When Al3InMg2O8 [No. 166] is calculated with GGA-PBEsol, the lowest optical phonon at the zone centre (negative if imaginary) is 143.7 cm⁻¹, the mean electronic relative permittivity is 3.388, the mean lattice thermal conductivity at 300 K is 21.04 W/(m K), the lattice thermal conductivity across the c axis at 300 K is 18.27 W/(m K), the lattice thermal conductivity along the c axis at 300 K is 26.58 W/(m K) and the mean lattice thermal conductivity at 300 K with a single isotope of each element is 21.21 W/(m K).
When B2 AlRu (+3% [001]/[110] shear strain) is calculated with HSEsol, the lowest optical phonon at the zone centre (negative if imaginary) is 305.1 cm⁻¹.
We ran HSE12s on Ca2NiPdZn [No. 44] (-1.5% (001) biaxial strain) and found that its volume is 20.4 Å³/atom.
When OSc3Zn [No. 176] is calculated with GGA-PBEsol, the elastic constant C33 is 194.9 GPa, the elastic constant C44 is 34.84 GPa, the Poisson's ratio (Hill average) is 0.261, the longitudinal speed of sound in a polycrystal is 6.082 km/s, the transverse speed of sound in a polycrystal is 3.460 km/s and the elastic Debye temperature is 451.6 K.
When CuGaHg2Se4 [No. 82] (+1.5% [110]/[001] shear strain) is calculated with r²SCAN, the energy relative to the unstrained cell is 0.515 meV/atom and the shear stress is 0.436 GPa.
We ran PET-OMAD-S (machine-learned potential) on Ga2Al2N3Sb [Cmm2] (remark: without LO-TO splitting) and found that its top optical phonon is 535 cm-1.
We ran GGA-PBEsol on LaCoCd5 [P4/mmm] (on the lattice of LaCoIn5) and found that its theoretical band gap is 0.00 eV.
We ran r²SCAN+SOC on Hg3PtSn8 [Pm-3m] (remark: doubtful) and found that its density of states within about 0.4 eV of the Fermi level is 0.521 states/eV per atom.
We ran r²SCAN+rVV10 on Ba2SnO4 [Fddd] and found that its energy of formation is -2.53 eV/atom.
We ran sX-LDA on ScGaCO [R-3m] (on the lattice of ScAlCO) and found that its theoretical smallest direct gap is 2.050 eV.
We ran vdW-DF-cx on PdV2 [No. 129] and found that its volume is 13.6 Å³/atom.
When MnMoN2 [P63/mmc] is calculated with WC (remark: not the ground state), the density of states within about 0.2 eV of the Fermi level is 0.299 states/eV per atom, the spin polarisation near the Fermi level is 23.82 % and the largest spin moment on one atom is 4.130 μB.
When AuHf2V [No. 123] (same cell size and shape as Ti2VAu) is calculated with LDA (VWN), the density of states within about 0.2 eV of the Fermi level is 0.910 states/eV per atom and the mean Fermi velocity is 3.723 10⁵ m/s.
In the lab, MgO (Fm-3m) shows a volume of 9.34 Å³/atom (diffraction). When MgO [R3m] is calculated with GGA-PBEsol, the volume is 11.9 Å³/atom.
We ran evGW0@r²SCAN on Au2BrI [No. 113] (+1% [110] uniaxial strain, lateral dimensions fixed) and found that its theoretical band gap is 2.65 eV.
When Zr2CoNi [P21/m] (-1% biaxial strain in the (001) plane) is calculated with optB88-vdW, the theoretical band gap is 0.00 eV.
We ran r²SCAN on Al2BGa2P5 [No. 160] (+0.5% (10-10) biaxial strain) and found that its lattice constant c is 46.48 Å, its density is 3.166 g/cm³, its mean distance to the nearest neighbour is 2.247 Å, its shortest distance from P to its first shell of neighbours is 1.979 Å, its longest distance from P to its first shell of neighbours is 2.367 Å and its strain normal to the (10-10) plane is -0.311 %.
When Fe2IrPb4RuSr2 [No. 21] is calculated with optB88-vdW, the density of states within about 0.2 eV of the Fermi level is 0.889 states/eV per atom, the spin polarisation near the Fermi level is -41.93 % and the largest spin moment on one atom is 2.561 μB.
We ran r²SCAN on AlCu2Ti [No. 216] and found that its energy of formation is -0.17 eV/atom.
In experiments on Ni3S2 (R32), the volume is 13.60 Å³/atom (diffraction). We ran HISS on Ni3S2 [R32] and found that its volume is 13.0 Å³/atom.
We ran PET-OMAD-S (machine-learned potential) on Mg4PbSe2Te3 [No. 12] and found that its energy of formation is -0.85 eV/atom.
When CGe7 [No. 38] is calculated with HSE, the lowest optical phonon at the zone centre (negative if imaginary) is 58.35 cm⁻¹.
We ran HSE on Ga2La3Zn [No. 123] (remark: without LO-TO splitting) and found that its top optical phonon is 129 cm-1.
We ran r²SCAN on Fe2LiPSi [No. 107] and found that its density of states within about 0.2 eV of the Fermi level is 0.481 states/eV per atom.
We ran r²SCAN on hexagonal CdSe (+0.5% (10-10) biaxial strain) and found that its energy relative to the unstrained cell is 0.313 meV/atom and its mean in-plane stress, positive in tension is 0.345 GPa.
When BaIrO6Si [No. 149] is calculated with SevenNet-l3i5 (machine-learned potential), the lowest optical phonon at the zone centre (negative if imaginary) is 84.97 cm⁻¹.
When Sr8RuIr3 [Pm-3m] (+2% uniaxial strain along [111]) is calculated with r²SCAN, the volume is 31.5 Å³/atom.
We ran LDA on SrMgGaAl2 [Imm2] and found that its energy of formation is -0.33 eV/atom.
When As5In6N [No. 157] (+1% (10-10) biaxial strain) is calculated with optB88-vdW, the theoretical band gap is 0.00 eV.
We ran r²SCAN+D4 on F2SSr2 [No. 139] and found that its volume is 19.3 Å³/atom.
When Mo3Pt (Pm-3n) is measured, the volume is 15.50 Å³/atom (diffraction). We ran r²SCAN-L on A15 Mo3Pt [No. 223] and found that its volume is 15.7 Å³/atom.
We ran r²SCAN on MgCdZn2TeS3 [Cm] and found that its static permittivity is 8.9.